CdZnTe2 [P3m1], (11-20) surface, 6.8 Å film
functional: HSE06@PBE
calculated min. direct gap: 2.580 eV

C2 Si1 (11-20) [#156], 4.4 Å thin film
functional: HSE03
calculated min. direct gap: 0.435 eV

CdZnSeTe [P3m1]
functional: HSE03
calculated min. direct gap: 0.545 eV

t-ZrO2
functional: PBE0@PBE
calculated min. direct gap: 6.905 eV
expt.: ZrO2 (tetragonal, P42/nmc): smallest direct gap = 5.87 eV (film, nanostructure, 5 nm layers in Al2O3 nanolaminate, Al2O3 absorption subtracted, optical transmission and reflection)

ZrNF [F-43m]
functional: GGA-PBE
calculated min. direct gap: 3.809 eV

B1 N1 (1 1 0) [#216], 11.5 Å thin film
functional: HSEsol
calculated min. direct gap: 4.374 eV
expt.: B1 N1 (hexagonal (h-B1 N1), P63/mmc): smallest direct gap = 6.45 eV (film, doped, 300 K, photocurrent excitation spectroscopy)

In1 Sb1 Se1 Te2 [#160], 2D sheet, 2-layer
functional: HSE03
calculated min. direct gap: 0.499 eV

ordered Si0.5Ge0.5 [#164]
functional: HSEsol
calculated min. direct gap: 0.611 eV